Simulation summary

With r2SCAN meta-GGA, we obtain for Na$_3$Sr$_2$VO$_6$ in Fddd a maximum local spin moment of 0.000 Bohr magnetons. With PBE+U, we obtain for Ca$_2$IrNiO$_6$ in P2$_1$/c a maximum local spin moment of 1.760 Bohr magnetons. With GGA-PBE, we obtain for Y$_2$MnIr$_2$Al$_9$ in Cmcm a maximum local spin moment of 2.310 Bohr magnetons. With HSE06 hybrid DFT, we obtain for SnReS$_3$Se in P3m1 a maximum local spin moment of 2.042 Bohr magnetons. Calculations on ilmenite-type MnSnO3 in R-3 with PBE0 yield a maximum local spin moment of 4.568 Bohr magnetons. With DFT-LDA, we obtain for CsNiCl$_3$ (cesium nickel trichloride) in P6$_3$/mmc (+2.4% uniaxial strain along [0001]) a maximum local spin moment of 1.420 Bohr magnetons. As measured, unstrained CsNiCl3 (P63/mmc) has an ordered moment of 1.05 μB (for Ni, extrapolated to 0 K). Calculations on TiVO$_4$ in Cmmm with LDA+U yield a maximum local spin moment of 1.016 Bohr magnetons. Calculations on CaCu$_3$Sn$_4$O$_{12}$ in Im$\bar{3}$ with GGA-PBE yield a maximum local spin moment of 0.584 Bohr magnetons. Calculations on Gd$_2$Co$_3$Ge$_5$ in Ibam with PBE+U yield a maximum local spin moment of 6.900 Bohr magnetons. With GGA-PBE, we obtain for Ca$_2$MgMn$_3$ in Ama2 a maximum local spin moment of 3.570 Bohr magnetons. With optB88-vdW, we obtain for NaFeSn$_2$O$_6$ in C2/c (+0.8% biaxial strain in the (001) plane) (remark: not the ground state) a maximum local spin moment of 4.023 Bohr magnetons. With LDA (VWN), we obtain for CdCl2-type nickel(II) chloride (+1% biaxial strain in the (0001) plane) a maximum local spin moment of 1.417 Bohr magnetons. In experiments on unstrained NiCl2 (R-3m), the ordered moment is 2.11 μB (for Ni).